Computed values

NbTi₂Ge₃ (space group No. 187)
functional: HSE06 hybrid DFT
calculated band gap: 0.00 eV

L12 InAg₃
functional: SevenNet-0 (machine-learned potential)
average volume per atom: 19.0 Å³ per atom
experiment: volume = 17.79 Å³/atom (diffraction)

SnCu₄Sb (space group No. 166)
functional: HSE06 hybrid DFT
calculated band gap: 0.00 eV

WGe2 (space group I4/mmm), +1.5% uniaxial strain along [100]
functional: HSE06 hybrid DFT
average DOS within approximately ±0.2 eV of the Fermi level: 0.107 states/eV per atom
energy relative to the unstrained structure: 3.416 meV atom⁻¹
uniaxial stress (tension positive): 4.949 GPa

Cd₄S₃O (space group No. 215)
functional: HSE06 hybrid DFT
conduction-band effective mass: 0.15 m_0

Nb₂CuSb₃ (space group No. 115), +1.5% uniaxial strain along [001]
functional: r2SCAN meta-GGA
remark: without LO-TO splitting
ω_max(Γ): 218 cm⁻¹

Zr₃Si₃N₈ (space group No. 166)
functional: GGA-PBEsol
remark: without LO-TO splitting
ω_max(Γ): 875 cm⁻¹

Rb₂CN₂ (space group No. 12)
functional: GGA-PBEsol
conduction-band effective mass: 0.61 m_0

In2AlP3 (space group C2221)
functional: PET-OMat-S (machine-learned potential)
formation energy per atom: -0.36 eV/atom

Sr₂TeI₂ (space group No. 164), +2% biaxial strain in the (0001) plane
functional: MS1
calculated min. direct gap: 3.823 eV

Zn₃CdSe₃Te (space group No. 160)
functional: Stillinger-Weber (force field)
elastic tensor component C44: 28.53 GPa
polycrystalline Poisson's ratio ν (Hill average): 0.297
longitudinal wave speed cL in a polycrystal: 4.393 km/s
polycrystalline shear wave velocity: 2.361 km/s
Debye temperature (elastic): 267.0 K

PdIrMg₄Ge₂ (space group No. 187)
functional: HISS
calculated band gap: 0.00 eV

AlB₂N₂P (space group No. 119)
functional: GGA-PBEsol
average volume per atom: 9.3 Å³ per atom

D022 Ni₃V, +1.12% shear strain between [100] and [001]
functional: r2SCAN+rVV10
average DOS within approximately ±0.2 eV of the Fermi level: 0.608 states/eV per atom
Fermi velocity averaged over the Fermi surface: 2.935 10⁵ m/s
energy relative to the unstrained structure: 0.660 meV atom⁻¹
τ_shear: 1.755 GPa

AlCuRu (space group No. 129), on the lattice of FeCuAl
functional: GGA-PBEsol
calculated band gap: 0.00 eV

V₅Nb (space group No. 164)
functional: PET-MAD-S 1.6 (machine-learned potential)
average volume per atom: 14.3 Å³ per atom

Nb₃HfTiTaSi₄ (space group No. 6)
functional: r2SCAN+D3(BJ)
formation energy per atom: -0.83 eV/atom

Cr₂La₂O₃S₂ (space group No. 139)
functional: rev-vdW-DF2+SOC
remark: not the ground state
net magnetization: 0.83 μB/atom

Ca4BiTe2I (space group I4/mmm)
functional: HSE06 hybrid DFT
calculated min. direct gap: 1.760 eV
directionally averaged hole effective mass (harmonic mean): 0.438 m_0

La2CuNiSb2 (space group P-6m2)
functional: HISS+SOC
calculated band gap: 0.00 eV

SnBaF₆ (space group No. 166), +1% uniaxial strain along [11-20]
functional: r2SCAN meta-GGA
lowest zone-center optical phonon frequency (negative if imaginary): -50.47 cm⁻¹
direction-averaged optical dielectric constant: 2.275
n_avg (long-wavelength limit, mean over directions): 1.508

CaPb2Te3 (space group Immm)
functional: r2SCAN meta-GGA
calculated band gap: 1.48 eV

Cd₃MgS₂Se₂ (space group No. 42)
functional: PET-OMat-S (machine-learned potential)
formation energy per atom: -0.80 eV/atom

Zn₄SSeTe₂ (space group No. 8), +3% uniaxial strain along [010], other dimensions held
functional: r2SCAN meta-GGA
lowest zone-center optical phonon frequency (negative if imaginary): 51.87 cm⁻¹

Ta₄SrBaO₁₂ (space group No. 10)
functional: r2SCAN meta-GGA
conduction-band effective mass: 1.15 m_0

Al₃PtNi₂ (space group No. 65)
functional: r2SCAN meta-GGA
calculated band gap: 0.00 eV

Mo₄W₅ (space group No. 139), -2% biaxial strain in the (100) plane
functional: GGA-PBEsol
average volume per atom: 15.1 Å³ per atom

Hg₃CdS₄ (space group No. 215)
functional: HSE03
remark: doubtful: it includes the strain energy of another functional's geometry
ΔH_mix relative to CdS (F4̄3m) and HgS (F4̄3m): 0.482 meV atom⁻¹

CaRb₂Cl₄ (space group No. 139)
functional: B3LYP
calculated band gap: 6.47 eV

Ru₃Nb₂La (space group No. 123), +1.6% biaxial strain in the (100) plane
functional: r2SCAN meta-GGA
average volume per atom: 18.4 Å³ per atom

Fe₄SbAs (space group No. 74)
functional: HSE06 hybrid DFT
average volume per atom: 15.8 Å³ per atom

ScInCO (space group R-3m)
functional: GGA-PBEsol
VRH shear modulus G: 71.55 GPa
Young's modulus (Voigt–Reuss–Hill average): 184.9 GPa
elastic tensor component C11: 280.3 GPa
elastic tensor component C12: 81.38 GPa
elastic tensor component C13: 91.65 GPa
elastic tensor component C33: 247.2 GPa